crystal  space group  case  experiment  theory  remark  result
PdRb<sub>2</sub>Se<sub>2</sub> (100) surface  #71  3.8 Å film  -  MACE-MPA-0 (machine-learned potential)  -  surface energy σ 0.47 J m-2
ordered Hf<sub>0.25</sub>Zr<sub>0.75</sub>N  #123  -  -  PET-OMAD-S (machine-learned potential)  -  elastic constant C<sub>44</sub> 99.79 GPa; Voigt-Reuss-Hill Poisson ratio ν<sub>VRH</sub> 0.266; speed of sound (longitudinal, polycrystalline) 6.953 km s⁻¹; transverse elastic wave velocity in the polycrystal 3.929 km s⁻¹; Debye temperature derived from elastic moduli 573.5 K
TaNb2MoSe8  Pmm2  neutral Se vacancy (site 1 of 4), 24-atom cell, from the pure elements  -  r2SCAN+rVV10  -  defect formation enthalpy ΔH<sub>f</sub> 2.41 eV
MoW<sub>2</sub>Nb<sub>2</sub> (110) surface  #42  9.1 Å film  -  hybrid DFT (HSE06)  doubtful: it includes the strain energy of another functional's geometry  surface energy σ 3.29 J m-2
Al<sub>2</sub>CaB<sub>2</sub>O<sub>7</sub>  #155  In<sub>Al</sub>, 1 in 8  -  DFT (r2SCAN)  -  substitutional energy 4.74 eV
Mn4Co5Ga  P4/mmm  Si substituting for Ga, 1 in 4  -  DFT (r2SCAN)  -  N(E) within ~0.4 eV of E<sub>F</sub> 0.724 states/eV per atom; degree of spin polarisation around E<sub>F</sub> 52.88 %; total spin moment per cell 67.56 μB; largest on-site spin moment 3.255 μB
ScCo2Mg  Cmcm  -  -  DFT (r2SCAN)  doubtful: the cells may be in different spin or electronic states, so their differences needn't come from the stated change  volume per atom 14.1 A^3/atom
B-tantalum(V) oxide  -  Zn<sub>Ta</sub>, 1 in 12  undoped Ta2O5 (phase not stated): band gap = 4.2 eV (300 K)  hybrid DFT (HSE06)  -  computed largest spacing between adjacent energy levels near the Fermi level 2.262 eV; computed E<sub>LUMO</sub> − E<sub>HOMO</sub> 2.069 eV; total spin moment per cell 3 μB; largest on-site spin moment 1.383 μB
InSbSTe2  Pm  -  -  MS-PBEl  -  harmonic mean of the directional hole effective masses 0.454 m_0
AuNa<sub>2</sub>RbO<sub>2</sub>  #58  -  volume = 18.90 Å³/atom (diffraction)  PET-OMat-S (machine-learned potential)  -  volume per atom 19.8 A^3/atom
Ni<sub>3</sub>Pt  #166  -  Ni0.75Pt0.25 (alloy): saturation moment per atom = 0.44 μB  hybrid DFT (HSE06)  -  net magnetization 0.68 μ_B/atom
In<sub>4</sub>PdPt<sub>2</sub> (10-11) surface  #166  7.2 Å film  -  hybrid DFT (HSE06)  -  WF 4.20 eV
Au<sub>3</sub>LaSr  #63  -  -  vdW-DF3-opt1  -  N(E) within ~0.2 eV of E<sub>F</sub> 0.531 states/eV per atom
VTa<sub>2</sub>Si<sub>2</sub>  #127  -  -  PBEsol+DMFT  -  largest lasting magnetic moment of any d shell in the paramagnetic regime 0.384 μB; largest instantaneous d-shell magnetic moment 1.868 μB
ordered Sn<sub>0.3125</sub>Ge<sub>0.4375</sub>Si<sub>0.25</sub>  #156  Al<sub>Sn</sub> (next to 3 Si and 1 Sn), 1 in 15  -  DFT (r2SCAN)  doubtful  total spin moment per cell 0.333 μB; largest on-site spin moment 0.029 μB
WAs<sub>2</sub> (tungsten diarsenide)  #12  Bi<sub>As</sub> (8-fold site), 1 in 24  -  DFT (PBEsol)  -  N(E) within ~0.4 eV of E<sub>F</sub> 0.409 states/eV per atom
CuAuPtTi  #119  -  -  EAM (force field)  -  lowest zone-center optical phonon frequency (negative if imaginary) 96.50 1/cm
A15 AuTa<sub>3</sub>  -  Mn<sub>Au</sub>, 1 in 8  -  hybrid DFT (HSE06)  -  N(E) within ~0.4 eV of E<sub>F</sub> 0.799 states/eV per atom
PtRu  #166  -  -  hybrid DFT (HSE06)  doubtful: it includes the strain energy of another functional's geometry  ΔH<sub>f</sub> 0.13 eV per atom
CdBeSe<sub>2</sub> (010) surface  #26  13.9 Å film  -  hybrid DFT (HSE06)  -  surface energy σ 0.39 J m-2
Ga<sub>4</sub>InCu<sub>3</sub>Y<sub>2</sub>  #115  neutral In<sub>Y</sub>, 30-atom cell  -  DFT (r2SCAN)  -  average nearest-neighbor outward relaxation at the defect site 0.028 Å; maximum change in position of a host atom 0.113 Å
Y2Nb3C4  C2/m  -  -  DFT (r2SCAN)  -  calculated density 6.569 g cm⁻³; ⟨d<sub>NN</sub>⟩ 2.208 Å; length of lattice vector a 10.77 Å; unit-cell parameter b 3.237 Å; c-axis lattice parameter 8.247 Å; angle between the a and c axes of the conventional cell 117.4 °
ordered TiTaGe<sub>1.5</sub>Si<sub>2.5</sub>  #5  neutral Vac<sub>Si</sub> (next to 1 Ge, 4 Si, 3 Ta and 2 Ti), 24-atom cell  -  hybrid DFT (HSE06)  -  N(E) within ~0.4 eV of E<sub>F</sub> 0.316 states/eV per atom
La2PdGe2  C2/m  Ni substituting for Pd, 1 in 6  -  DFT (PBEsol)  -  N(E) within ~0.4 eV of E<sub>F</sub> 0.682 states/eV per atom
Mg3Ru2Ga3  P-62m  neutral Ga-on-Mg antisite, 24-atom cell  -  DFT (r2SCAN)  -  N(E) within ~0.4 eV of E<sub>F</sub> 0.459 states/eV per atom
Ni<sub>3</sub>Ti<sub>3</sub>Ge<sub>2</sub>Si  #189  -  -  hybrid DFT (HSE06)  -  N(E) within ~0.2 eV of E<sub>F</sub> 0.382 states/eV per atom
SnAg<sub>2</sub>BeTe<sub>3</sub>S  #1  -  -  hybrid DFT (HSE06)  -  computed band-gap energy 1.33 eV
Al<sub>3</sub>Zr<sub>2</sub>  #43  W<sub>Zr</sub>, 1 in 12  -  DFT-LDA  -  N(E) within ~0.4 eV of E<sub>F</sub> 0.495 states/eV per atom
Pt<sub>3</sub>Hf<sub>2</sub>Mg<sub>2</sub>  #160  Ag<sub>Mg</sub> (13-fold site), 1 in 8  -  DFT (PBEsol)  -  substitutional energy 1.08 eV
Mn8N  -  (111) film, about 8 Å thick  -  HSE12  doubtful: this k-mesh is coarse for a metal  WF 4.32 eV
CaCuAl  -  (100) film, about 14 Å thick (on the ordered crystal's own axes), with Ag for the outermost Cu  -  DFT-LDA  -  N(E) within ~0.2 eV of E<sub>F</sub> 0.474 states/eV per atom
Al<sub>3</sub>Ag (110) surface  #129  10.2 Å film  -  DFT (r2SCAN)  -  surface energy σ 1.05 J m-2